DFT results

- CuNi$_{2}$ in P$\bar{3}$m1, -1.5% biaxial strain parallel to (0001): PBEsol mean in-plane stress, positive in tension -7.084 GPa
- CdPb$_{3}$S$_{4}$ in P4/mmm: revTPSS (remark: doubtful: the gap is so narrow that the bands may be inverted) hole mass (harmonic mean over directions) 0.110 m_e
- Cu$_{2}$DyLaSi$_{2}$ in P$\bar{3}$m1: SevenNet-0 (machine-learned potential) (remark: without LO-TO splitting) highest zone-center phonon 273 cm-1
- SrCaAu2Si2 in P-3m1: PBEsol volume 22.9 Å³/atom
- InBi in P4/mmm, at 2 GPa: r2SCAN lattice constant a 3.367 Å, lattice constant c 5.050 Å, density 9.390 g/cm³, mean distance to the nearest neighbour 3.367 Å, shortest distance from Bi to its first shell of neighbours 3.367 Å, longest distance from Bi to its first shell of neighbours 3.471 Å
- SrHOCl in P63mc: PBEsol+D3 electron effective mass 0.40 m_e
- Ru2Al3 in I4/mmm, -0.5% biaxial strain in the (001) plane: PET-OMAD-S (machine-learned potential) volume 13.4 Å³/atom
- Cu$_{2}$Mo$_{5}$Ru in P$\bar{6}$m2: PET-OMat-S (machine-learned potential) formation energy 0.39 eV/atom
- GaS (gallium monosulfide) in Pnnm, input structure in space group 58, Pnnm: HSE12 computed smallest direct gap 3.536 eV [experiment: GaS (hexagonal layered, P63/mmc): smallest direct gap = 3.1 eV]
- ordered Hf$_{0.5}$Zr$_{0.5}$As$_{0.5}$P$_{0.5}$ in P$\bar{6}$m2: PBEsol (remark: without LO-TO splitting) highest zone-center phonon 390 cm-1
- Mg4CdSnS6 in P2/m: HSE12s volume 19.1 Å³/atom
- ordered InP$_{0.5}$Sb$_{0.5}$ in P$\bar{4}$m2, at a pressure of 3 GPa: PBEsol computed band gap 0.00 eV
- Cu$_{2}$LuYTe$_{4}$ in P2/m: MACE-MPA-0+D3(BJ) (machine-learned potential) (remark: without LO-TO splitting) highest zone-center phonon 187 cm-1
- WTaSSe$_{3}$ in P$\bar{3}$m1, at a pressure of 4 GPa: rVV10 density of states within about 0.4 eV of the Fermi level 0.351 states/eV per atom
- Ni$_{2}$Pd$_{3}$PtSi$_{3}$ in Amm2, +0.75% biaxial strain parallel to (001): PBEsol computed band gap 0.00 eV
- TaMo3Se6Te2 in Cm: r²SCAN+D3(BJ) volume 22.1 Å³/atom
- MgGa6Al in P4/mmm, at 10 GPa: r2SCAN (remark: doubtful: the k-mesh, or the interpolation on it, may be too coarse) lattice constant a 3.878 Å, lattice constant c 8.223 Å
- InCuHf in P$\bar{6}$2m: BLYP volume 19.3 Å³/atom
- ordered Ti$_{0.5}$Zr$_{0.5}$O$_{2}$ in C2/m, uniaxial strain ε = +1.5% along [001]: HSE06 computed band gap 4.71 eV [experiment: unstrained Ti0.5Zr0.5O2 (alloy, Pbcn): band gap = 3.65 eV (diffuse reflectance at room temperature)]
- BiRu$_{2}$O$_{6}$ in P$\bar{3}$1m, +2% biaxial strain parallel to (0001): PBEsol+DMFT computed band gap 0.00 eV
- Ba$_{3}$As$_{2}$O$_{8}$ in R$\bar{3}$m, lattice fixed to that of Ba$_{3}$Nb$_{2}$O$_{8}$: PBEsol electron effective mass 0.40 m_e
- AgCr$_{3}$O$_{8}$ in C2/m: PBEsol lattice constant a 8.416 Å, lattice constant b 5.459 Å, lattice constant c 6.861 Å, density 4.135 g/cm³, mean distance to the nearest neighbour 1.715 Å, β of the conventional cell 93.33 °
- Bi$_{3}$PdRh$_{4}$La$_{2}$ in P$\bar{4}$m2: HSE06 formation energy -0.74 eV/atom
- ZrCuNaO$_{3}$ in Cmcm: N12 computed band gap 2.41 eV
- Pb$_{2}$LaNaO$_{6}$ in P4/mmm: PBEsol+D3(BJ) density of states within about 0.2 eV of the Fermi level 0.206 states/eV per atom
- UPSe in P4/nmm: PBEsol volume 19.7 Å³/atom [experiment: volume = 21.30 Å³/atom (diffraction)]
- Hg3Mg5S7Se in P3m1, -2% biaxial strain in the (0001) plane: PBEsol electron effective mass 0.15 m_e
- W2MoCo in R-3m: r2SCAN density of states within about 0.2 eV of the Fermi level 0.738 states/eV per atom, mean Fermi velocity 4.946 10⁵ m/s, spin polarisation near the Fermi level 1.27 %, largest spin moment on one atom 1.651 μB
- CuAgIr$_{4}$ in Amm2, uniaxial strain ε = +2.4% along [010]: LDA density of states within about 0.2 eV of the Fermi level 1.305 states/eV per atom
- C$_{3}$H$_{12}$GaN in R3m: LDA (remark: doubtful) electron effective mass 1.81 m_e
- Lu$_{4}$CO$_{3}$ in Cmmm: SevenNet-0 (machine-learned potential) lowest optical phonon at the zone centre (negative if imaginary) -144.2 cm⁻¹
- C8H10ClN3O in P-1, at 0.5 GPa: r²SCAN+D3(BJ) longest distance from N to its first shell of neighbours 1.347 Å, change in volume -3.415 %